First-principles data

| crystal | space group | system | functional | calculated VBM–CBM gap [eV] | measured |
|---|---|---|---|---|---|
| CdBaAsF | P4/nmm, No. 129 | - | RPBE | 1.02 | - |
| ordered W₀.₅Mo₀.₅S₂ | - | two-dimensional crystal, +1.5% biaxial strain in its plane | HSE06 | 2.16 | - |
| MgZn3O4 | P-4m2 | +1.5% uniaxial strain along [110] | PBE0+D3(BJ) | 3.62 | MgZn3O4 (alloy, P63mc): band gap = 3.83 eV (film, optical absorption) |
| MoSeTe | - | two-dimensional crystal, on the lattice of HfSeTe | HSE06 | 0.00 | - |
| TlAgSe₂ | I4₁/amd, No. 141 | - | PBEsol | 0.00 | TlAgSe2 (phase not stated): band gap = 0.7 eV |
| high-temperature clinoenstatite (magnesium metasilicate) | - | -1.5% biaxial strain in the (001) plane | PBE0 | 7.42 | unstrained MgSiO3 (enstatite, Pbca): band gap = 8.8 eV (300 K, normal-incidence specular reflectance) |
| wurtzite boron arsenide | P6₃mc, No. 186 | - | GW (G0W0@PBE) | 1.72 | BAs (zincblende, F-43m): band gap = 1.82 eV |
| LaAlO3 | Imma | -3% biaxial strain in the (001) plane | HSE06@PBE | 5.32 | unstrained LaAlO3 (perovskite): band gap = 5.6 eV (d-state bandgap) |
| WNbSe₄ | P6̄m2, No. 187 | +2.4% biaxial strain in the (0001) plane | GFN1-xTB (tight binding) | 0.00 | - |
| Pb2TiHfO6 | P4/mmm | at 8 GPa | HSEsol | 2.77 | - |
| SrCaZr2O6 | Imm2 | at 10 GPa | PBE0@PBE | 6.50 | - |
| Pt₇Si₄ | Imm2, No. 44 | at 2 GPa | r2SCAN | 0.00 | - |
| SnSc₂BaO₆ | R32, No. 155 | at 12 GPa | PBEsol | 1.27 | - |
| niobium ditelluride | R3m, No. 160 | - | vdW-DF-cx | 0.00 | NbTe2 (phase not stated): band gap = 0 eV (metallic, no gap) |
| ordered W₀.₅Mo₀.₅S₀.₅Te₁.₅ | P3m1, No. 156 | +2% biaxial strain in the (0001) plane | rev-vdW-DF2 | 0.00 | - |
| ZnAl | Pmma, No. 51 | - | vdW-DF-cx | 0.00 | - |